Computed values

crystal, space group, case, method, result, experiment
ilmenite-type LiTaO3, R-3, -, DFT (r2SCAN), computed energy band gap 4.6 eV, LiTaO3 (R3c): band gap 4.71 eV (UV absorption edge)
SnGeO4(100) slab, #119, film 3.9 angstroms in thickness, RPBE, ionization energy 7.5 eV, -